Computed values

## Cd₄HgSe₂Te₃ (No. 44)
DFT-r2SCAN results
theoretical band gap: 0.54 eV

## Hf₂NbO₈Ti (No. 121)
WC results
theoretical band gap: 0.18 eV

## magnesium orthosilicate (Mg₂SiO₄) (No. 164), -1% strain applied along the [0001] axis
DFT-PBEsol results
theoretical band gap: 4.74 eV
expt.: unstrained Mg2SiO4 (Pnma): optical gap = 8.4 eV (optical absorption and reflectivity)

## ordered Hf₀.₇₅Zr₀.₂₅O₂ (No. 25), +1.2% biaxial strain parallel to (100)
DFT-PBE results
theoretical band gap: 4.40 eV

## cubic cesium lead trichloride (No. 221)
GW (G0W0@PBE) results
theoretical band gap: 3.10 eV

## AlGaInO₆Sc (No. 8), +2.4% biaxial strain parallel to (001)
PBE0 results
theoretical band gap: 4.98 eV

## ordered Si₀.₅Ge₂.₅N₄ (No. 6), +0.75% [010]/[001] shear strain
HSE06@PBE results
theoretical band gap: 4.03 eV

## Bi₂GeSb₂Te₇ (No. 164), +1.5% equibiaxial strain in (0001), other strain components zero
rev-vdW-DF2 results
theoretical band gap: 0.25 eV

## PbF2 (Fm-3m), started as fluorite
DFT-r2SCAN results
theoretical band gap: 4.93 eV
expt.: band gap = 5.0 eV (CaF2 type, approximate)

## rock-salt indium(III) nitride (No. 225), +1.6% biaxial strain parallel to (001)
DFT-r2SCAN results
theoretical band gap: 0.31 eV
expt.: unstrained InN (wurtzite, P63mc): band gap = 0.7 eV (298 K, approximate)

## tetragonal PTO (No. 99), under 16 GPa pressure
PBE0 results
theoretical band gap: 3.32 eV

## Hf₂Se₈SiZr (No. 38), under 1.5 GPa pressure
PBE+D3(BJ) results
theoretical band gap: 0.00 eV

## GaN₄Y₃ (No. 166)
vdW-DF-cx results
theoretical band gap: 0.65 eV

## IrO₄Rh (No. 65), +1.6% strain applied along the [001] axis
DFT-PBEsol results
theoretical band gap: 0.00 eV

## γ-TiAl (P4/mmm), -1% uniaxial strain along [100]
DFT-PBEsol results
theoretical band gap: 0.00 eV
expt.: unstrained TiAl (phase not stated): band gap = 0 eV (metallic, no gap)

## ordered MnS₀.₅Se₀.₅ (No. 156), +1.6% biaxial strain parallel to (10-10)
WC results
remark: not the ground state
theoretical band gap: 0.00 eV

## GePt₃Se₄, nanosheet
HSE06@PBE results
remark: doubtful: the step to a band edge, which was taken from another method's bands, may not hold here
theoretical band gap: 0.85 eV

## wurtzite boron phosphide
rev-vdW-DF2 results
theoretical band gap: 1.07 eV
expt.: BP (zinc blende, F-43m): band gap = 2.0 eV

## Ga₂S₂Te (No. 109), -3.6% equibiaxial strain in (001), other strain components zero
DFT-PBEsol results
theoretical band gap: 1.71 eV

## hafnium germanate (HfGeO₄) (No. 65), +1% biaxial strain parallel to (001)
LAK results
theoretical band gap: 2.45 eV

## YInN2 (P4/nmm), +1.6% uniaxial strain along [110]
DFT-PBEsol results
theoretical band gap: 0.62 eV

## cubic strontium fluoride (No. 225)
DFT-HSE06 results
theoretical band gap: 8.82 eV

## Ag₂AsIPb (No. 156)
DFT-HSE06 results
theoretical band gap: 0.82 eV

## Ba₃HfO₉Ti₂ (No. 99), -3.6% equibiaxial strain in (001), other strain components zero
RPBE results
theoretical band gap: 1.89 eV

## Cd₂S₃Te₃Zn₄ (No. 8)
HSE06@PBE results
theoretical band gap: 1.30 eV

## ordered Mg₀.₅Zn₀.₅O (No. 156), under 5 GPa pressure
DFT-r2SCAN results
theoretical band gap: 2.40 eV
expt.: Mg0.5Zn0.5O (alloy, P63mc): band gap = 4.5 eV (film)

## aluminium phosphide (AlP), nanosheet
DFT-HSE06 results
theoretical band gap: 3.22 eV

## CdO₆Sn₃Zn₂ (No. 99)
DFT-HSE06 results
theoretical band gap: 0.90 eV

## ordered LaCl₁.₅Br₁.₅ (No. 6), +5.4% [010]/[001] shear strain
PW91 results
theoretical band gap: 3.26 eV

## BaPb3 (R-3m)
PBE+D3(BJ) results
theoretical band gap: 0.00 eV
expt.: band gap = 0 eV (a metal, no gap)

## ordered CdSe₀.₅Te₀.₅ (No. 156), under 8 GPa pressure
HSE06@PBE results
theoretical band gap: 1.17 eV

## KBr (Pm-3m)
GW (G0W0@PBE) results
theoretical band gap: 6.50 eV
expt.: KBr (Fm-3m): band gap = 7.5 eV